Computed values

Crystal  Space group  Case  expt.  Theory  Remark  Calculated band-gap energy [eV]
SnCl2  C2/m  -1.2% biaxial strain in the (100) plane  unstrained SnCl2 (Pnma): band gap 3.9 eV  hybrid DFT (HSE06)  -  2.87
ZrPt6Si4  P-6m2  -  -  hybrid DFT (HSE06)  -  0.00
AuNO3  R-3c  -  -  hybrid DFT (HSE06)  -  1.63
ordered Sn0.1Ge0.9  R3m  -  Sn0.1Ge0.9 (alloy, Fd-3m): smallest direct gap 0.53 eV (film, 59 nm, 82 K, photovoltage spectroscopy)  DFT (r2SCAN)  -  0.00
ordered Cd0.6Hg0.4S  R3m  -  -  DFT-PBEsol  -  0.15
Ti3RePd2  P4/mmm  on the lattice of Ti3ReNi2  -  hybrid DFT (HSE06)  -  0.00
La5NaS8  I-4  -  -  hybrid DFT (HSE06)  -  2.87
Ge3Si2C  I-4m2  -  -  LAK  doubtful: the gap is so narrow that the bands may be crossed or inverted  0.10
BiNbO4  C2  -  BiNbO4 (phase not stated): band gap 3.5 eV  hybrid DFT (HSE06)  -  3.75
Sr4SeTeS2  Cmmm  -  -  LDA+SOC  -  1.52
ordered Si0.25Sn0.75O2  C2/m  -  -  HSEsol  -  3.09
Zn4SSeTe2  Cm  -  -  DD-r2SCANH  -  1.66
ScZrLiZn  P4mm  -  -  optB86b-vdW  -  0.00
BaZrF6  Fm-3m  -  -  hybrid DFT (HSE06)  -  9.18
LaAuO2  R-3m  +1.5% isotropic strain within the (0001) plane  -  DFT (LDA)  -  2.22
Nb2CoIr3  R-3m  -  -  DFT (r2SCAN)  -  0.00